CaNiC (space group P42/mmc), (100) surface | DFT (r2SCAN) | vacuum work function: 1.69 eV
YReB2 (space group Pnma), (011) surface | DFT (r2SCAN) | vacuum work function: 2.28 eV
(103)-oriented Sc3As2Se surface (space group Immm, no. 71) | DFT (r2SCAN) | vacuum work function: 3.43 eV
HfTa2N (space group P4/nmm), (001) surface | DFT (r2SCAN) | vacuum work function: 3.00 eV
(10-11)-oriented CaNiAl4Ge2 surface (space group R-3m, no. 166), treated as non-magnetic | DFT (r2SCAN) | vacuum work function: 3.60 eV
(110)-oriented ZrNb2C3 surface (space group P4/nmm, no. 129) | DFT (r2SCAN) | vacuum work function: 3.54 eV
(31-1)-oriented MnFe6Co2 surface (space group C2/m, no. 12) | DFT (r2SCAN) | vacuum work function: 4.15 eV
(131)-oriented Mg2HfZr3N6 surface (space group C2/m, no. 12) | DFT (r2SCAN) | vacuum work function: 2.22 eV
(10-12)-oriented ErMg2S3 surface (space group P-3m1, no. 164) | DFT (r2SCAN) | vacuum work function: 2.32 eV
(310)-oriented Ir3InB surface (space group Pm-3m, no. 221) | DFT (r2SCAN) | vacuum work function: 5.01 eV
(110)-oriented Cu3Ge2Si3P6 surface (space group I-43m, no. 217) | DFT (r2SCAN) | vacuum work function: 4.89 eV
Na2BaO (space group I4/mmm), (114) surface | DFT (r2SCAN) | vacuum work function: 2.12 eV
Zr (zirconium) (space group R-3m, no. 166), (01-18)-oriented surface | r2SCAN+D4 | vacuum work function: 3.67 eV; vs experiment: Zr (phase not stated): work function = 4.12 eV (thermal work function, thermionic)
In3SbTe2 (IST) (space group Immm, no. 71), (010)-oriented surface | r2SCAN+rVV10 | vacuum work function: 4.35 eV
(101)-oriented BaLaPd2O4 surface (space group P4/mmm, no. 123) | DFT (r2SCAN) | vacuum work function: 3.17 eV
(110)-oriented LiBaO surface (space group P4/nmm, no. 129) | DFT (r2SCAN) | vacuum work function: 1.77 eV
YMnCu4 (space group F-43m), (100) surface | DFT (r2SCAN) | vacuum work function: 4.07 eV
(310)-oriented Nb2B surface (space group P42/mnm, no. 136) | DFT (r2SCAN) | vacuum work function: 4.01 eV
Y2Re3Ru (space group P63/mmc), (10-10) surface | DFT (r2SCAN) | vacuum work function: 2.97 eV
(0001)-oriented Y8CuP5S3 surface (space group P63/mmc, no. 194) | DFT (r2SCAN) | vacuum work function: 4.37 eV
(210)-oriented MgAuGa surface (space group Pnma, no. 62) | DFT (r2SCAN) | vacuum work function: 4.15 eV
(001)-oriented Ta2Nb6B surface (space group Cmcm, no. 63) | DFT (r2SCAN) | vacuum work function: 3.56 eV
(201)-oriented Zr2O surface (space group Pnnm, no. 58) | DFT (r2SCAN) | vacuum work function: 2.99 eV
NaTa2CN2 (space group P-3m1), (0001) surface | DFT (r2SCAN) | vacuum work function: 2.44 eV
(110)-oriented PaRu3B surface (space group Pm-3m, no. 221) | DFT (r2SCAN) | vacuum work function: 3.86 eV
(010)-oriented Rb3Au7 surface (space group Cmmm, no. 65) | DFT (r2SCAN) | vacuum work function: 3.42 eV
(201)-oriented MgNb2Si2 surface (space group P4/mbm, no. 127) | DFT (r2SCAN) | vacuum work function: 4.33 eV
(001)-oriented NaAgAl3Si surface (space group P4/nmm, no. 129) | DFT (r2SCAN) | vacuum work function: 2.24 eV
(010)-oriented SrIrO3 surface (space group Cmcm, no. 63) | DFT (r2SCAN) | vacuum work function: 1.66 eV; vs experiment: SrIrO3 (orthorhombic perovskite, Pnma): work function = 5.3 eV (film, XPS secondary electron cut-off)
Ti5N2 (space group C2/c), (100) surface | DFT (r2SCAN) | vacuum work function: 3.89 eV
(02-21)-oriented CuRhTe2 surface (space group P-3m1, no. 164) | DFT (r2SCAN) | vacuum work function: 4.88 eV